{"formula": "monoclinic GaNbO4", "sg": "C2/m", "xc": "r²SCAN", "linear pressure coefficient of Eg [meV/GPa]": 8.5, "calculated band-gap deformation potential dE_g/d ln V [eV]": -1.60, "calculated dE_g^dir/d ln V [eV]": -2.60, "B [GPa]": 188}
{"formula": "ilmenite-type ZnMnO3", "xc": "r2SCAN+U", "linear pressure coefficient of Eg [meV/GPa]": 14.2, "calculated band-gap deformation potential dE_g/d ln V [eV]": -2.69, "calculated dE_g^dir/d ln V [eV]": -2.77, "logarithmic volume derivative of the magnetic moment": 0.46, "B [GPa]": 190}
{"formula": "rhombohedral Ag3AsSe3", "sg": "R3c", "xc": "r²SCAN", "linear pressure coefficient of Eg [meV/GPa]": -84.9, "calculated band-gap deformation potential dE_g/d ln V [eV]": 2.31, "calculated dE_g^dir/d ln V [eV]": 1.32, "B [GPa]": 27.2}
{"formula": "NH4HF2", "sg": "Pmna", "xc": "r2SCAN+rVV10", "linear pressure coefficient of Eg [meV/GPa]": 84.0, "calculated band-gap deformation potential dE_g/d ln V [eV]": -2.39, "calculated dE_g^dir/d ln V [eV]": -2.91, "B [GPa]": 28.5}
{"formula": "tetragonal Cu2MgSnS4", "sg": "I-42m", "xc": "r²SCAN", "linear pressure coefficient of Eg [meV/GPa]": 45.6, "calculated band-gap deformation potential dE_g/d ln V [eV]": -3.26, "calculated dE_g^dir/d ln V [eV]": -3.26, "B [GPa]": 71.4}
{"formula": "triclinic TiNbO4", "sg": "P-1", "xc": "r2SCAN+U", "linear pressure coefficient of Eg [meV/GPa]": -23.0, "calculated band-gap deformation potential dE_g/d ln V [eV]": 4.43, "calculated dE_g^dir/d ln V [eV]": 4.43, "logarithmic volume derivative of the magnetic moment": 0.23, "B [GPa]": 193}
{"formula": "cubic La7YAl8O24", "sg": "Pm-3m", "xc": "r²SCAN", "linear pressure coefficient of Eg [meV/GPa]": 9.7, "calculated band-gap deformation potential dE_g/d ln V [eV]": -2.07, "B [GPa]": 213}
{"formula": "orthorhombic K2Cu(CO3)2", "sg": "Fdd2", "xc": "r²SCAN", "linear pressure coefficient of Eg [meV/GPa]": 38.4, "calculated band-gap deformation potential dE_g/d ln V [eV]": -1.13, "calculated dE_g^dir/d ln V [eV]": -1.61, "logarithmic volume derivative of the magnetic moment": 0.00, "B [GPa]": 29.4}
{"formula": "monoclinic Ca2ScWO6", "sg": "C2/m", "xc": "r2SCAN+U", "linear pressure coefficient of Eg [meV/GPa]": -7.2, "calculated band-gap deformation potential dE_g/d ln V [eV]": 1.19, "calculated dE_g^dir/d ln V [eV]": 1.02, "logarithmic volume derivative of the magnetic moment": 0.26, "B [GPa]": 167}
{"formula": "monoclinic CrSO4·3H2O", "sg": "Cc", "xc": "r2SCAN+U", "linear pressure coefficient of Eg [meV/GPa]": -18.2, "calculated band-gap deformation potential dE_g/d ln V [eV]": 0.72, "calculated dE_g^dir/d ln V [eV]": 0.59, "logarithmic volume derivative of the magnetic moment": 0.02, "B [GPa]": 39.4}
{"formula": "21R-SiC", "sg": "R3m", "xc": "r²SCAN", "linear pressure coefficient of Eg [meV/GPa]": -0.6, "calculated band-gap deformation potential dE_g/d ln V [eV]": 0.14, "calculated dE_g^dir/d ln V [eV]": -0.23, "B [GPa]": 228, "observed": "SiC (3C, F-43m): pressure slope of the gap -3.4 meV/GPa (indirect gap, linear coefficient, optical absorption); SiC (phase not stated): bulk modulus 213 GPa (ceramic)"}
{"formula": "rhombohedral AlCrV2O6", "sg": "R3", "xc": "r2SCAN+U", "linear pressure coefficient of Eg [meV/GPa]": -7.4, "calculated band-gap deformation potential dE_g/d ln V [eV]": 1.73, "calculated dE_g^dir/d ln V [eV]": 1.65, "logarithmic volume derivative of the magnetic moment": 0.25, "B [GPa]": 233}
{"formula": "In3PS3", "sg": "Pmn21", "xc": "r2SCAN+rVV10", "linear pressure coefficient of Eg [meV/GPa]": 19.5, "calculated band-gap deformation potential dE_g/d ln V [eV]": -0.63, "calculated dE_g^dir/d ln V [eV]": -0.63, "B [GPa]": 32.1}
{"formula": "YCu2ScO4", "sg": "P-3m1", "xc": "r²SCAN", "linear pressure coefficient of Eg [meV/GPa]": 5.6, "calculated band-gap deformation potential dE_g/d ln V [eV]": -0.73, "calculated dE_g^dir/d ln V [eV]": -0.55, "B [GPa]": 131}
{"formula": "MgC2", "sg": "P42/mnm", "xc": "r²SCAN", "linear pressure coefficient of Eg [meV/GPa]": -50.4, "calculated band-gap deformation potential dE_g/d ln V [eV]": 4.00, "calculated dE_g^dir/d ln V [eV]": 3.73, "B [GPa]": 79.4}
{"formula": "cubic MnRh2Se4", "sg": "Fd-3m", "xc": "r²SCAN", "linear pressure coefficient of Eg [meV/GPa]": -5.9, "calculated band-gap deformation potential dE_g/d ln V [eV]": 0.51, "calculated dE_g^dir/d ln V [eV]": 0.37, "logarithmic volume derivative of the magnetic moment": 0.26, "B [GPa]": 87.2}
{"formula": "Nd4O4Se3", "sg": "Amm2", "xc": "r²SCAN", "remark": "4f levels left out", "linear pressure coefficient of Eg [meV/GPa]": 14.0, "calculated band-gap deformation potential dE_g/d ln V [eV]": -1.22, "calculated dE_g^dir/d ln V [eV]": -1.22, "B [GPa]": 87.2}
{"formula": "tetragonal PbO2", "sg": "I4/m", "xc": "r²SCAN", "linear pressure coefficient of Eg [meV/GPa]": 40.2, "calculated band-gap deformation potential dE_g/d ln V [eV]": -2.75, "calculated dE_g^dir/d ln V [eV]": -3.46, "B [GPa]": 68.4, "observed": "PbO2 (P42/mnm): bulk modulus 170 GPa"}
{"formula": "tetradymite-type Bi2TeSe2", "xc": "r2SCAN+rVV10", "linear pressure coefficient of Eg [meV/GPa]": -97.9, "calculated band-gap deformation potential dE_g/d ln V [eV]": 2.99, "calculated dE_g^dir/d ln V [eV]": 2.99, "B [GPa]": 30.5}
{"formula": "stibnite (Sb2S3)", "xc": "r2SCAN+rVV10", "linear pressure coefficient of Eg [meV/GPa]": -48.7, "calculated band-gap deformation potential dE_g/d ln V [eV]": 1.23, "B [GPa]": 25.1, "observed": "pressure slope of the gap -70 meV/GPa, bulk modulus 26.9 GPa (pressure-volume equation of state)"}
{"formula": "monoclinic CsMgPO4", "sg": "P21/c", "xc": "r²SCAN", "linear pressure coefficient of Eg [meV/GPa]": 152, "calculated band-gap deformation potential dE_g/d ln V [eV]": -5.93, "calculated dE_g^dir/d ln V [eV]": -6.16, "B [GPa]": 39.0}
{"formula": "orthorhombic AgCu3S2", "sg": "Ibam", "xc": "r²SCAN", "linear pressure coefficient of Eg [meV/GPa]": -162, "calculated band-gap deformation potential dE_g/d ln V [eV]": 8.02, "calculated dE_g^dir/d ln V [eV]": 11.3, "B [GPa]": 49.5}
{"formula": "monoclinic LaSeS", "sg": "P21/c", "xc": "r²SCAN", "linear pressure coefficient of Eg [meV/GPa]": -67.5, "calculated band-gap deformation potential dE_g/d ln V [eV]": 4.71, "calculated dE_g^dir/d ln V [eV]": 3.34, "B [GPa]": 69.8}
{"formula": "monoclinic Ca4PI5", "sg": "C2/m", "xc": "r2SCAN+rVV10", "linear pressure coefficient of Eg [meV/GPa]": -77.7, "calculated band-gap deformation potential dE_g/d ln V [eV]": 1.84, "calculated dE_g^dir/d ln V [eV]": 1.72, "B [GPa]": 23.7}
{"formula": "RhGeSe", "sg": "P21", "xc": "r²SCAN", "linear pressure coefficient of Eg [meV/GPa]": 3.9, "calculated band-gap deformation potential dE_g/d ln V [eV]": -0.51, "calculated dE_g^dir/d ln V [eV]": -0.93, "B [GPa]": 129}
{"formula": "BaCu2SnSe4", "sg": "Ama2", "xc": "r2SCAN+rVV10", "linear pressure coefficient of Eg [meV/GPa]": 51.9, "calculated band-gap deformation potential dE_g/d ln V [eV]": -2.23, "calculated dE_g^dir/d ln V [eV]": -1.74, "B [GPa]": 43.0}
{"formula": "C8H2Cu2N12O", "sg": "C2/c", "xc": "r2SCAN+rVV10", "linear pressure coefficient of Eg [meV/GPa]": -170, "calculated band-gap deformation potential dE_g/d ln V [eV]": 4.19, "calculated dE_g^dir/d ln V [eV]": 4.19, "logarithmic volume derivative of the magnetic moment": 0.15, "B [GPa]": 24.7}
{"formula": "triclinic Ba2MgFe2B2P4O18", "sg": "P1", "xc": "r2SCAN+U", "linear pressure coefficient of Eg [meV/GPa]": -22.5, "calculated band-gap deformation potential dE_g/d ln V [eV]": 2.10, "logarithmic volume derivative of the magnetic moment": 0.05, "B [GPa]": 93.6}
{"formula": "tetragonal Fe2CrO4", "sg": "P41", "xc": "r2SCAN+U", "linear pressure coefficient of Eg [meV/GPa]": 1.5, "calculated band-gap deformation potential dE_g/d ln V [eV]": -0.30, "calculated dE_g^dir/d ln V [eV]": 0.61, "logarithmic volume derivative of the magnetic moment": 0.22, "B [GPa]": 197}
{"formula": "orthorhombic ordered Sr0.5Ca0.5HfO3", "sg": "Pmc21", "xc": "r²SCAN", "linear pressure coefficient of Eg [meV/GPa]": 10.4, "calculated band-gap deformation potential dE_g/d ln V [eV]": -1.74, "calculated dE_g^dir/d ln V [eV]": -1.74, "B [GPa]": 167}
{"formula": "tetragonal CsSbClF3", "sg": "I-42m", "xc": "r²SCAN", "linear pressure coefficient of Eg [meV/GPa]": -48.7, "calculated band-gap deformation potential dE_g/d ln V [eV]": 0.76, "calculated dE_g^dir/d ln V [eV]": 0.33, "B [GPa]": 15.6}
{"formula": "tetragonal ordered Mg0.4Hg0.2Zn0.4Se", "sg": "I-4m2", "xc": "r2SCAN+rVV10", "linear pressure coefficient of Eg [meV/GPa]": 52.1, "calculated band-gap deformation potential dE_g/d ln V [eV]": -2.99, "calculated dE_g^dir/d ln V [eV]": -2.99, "B [GPa]": 57.5}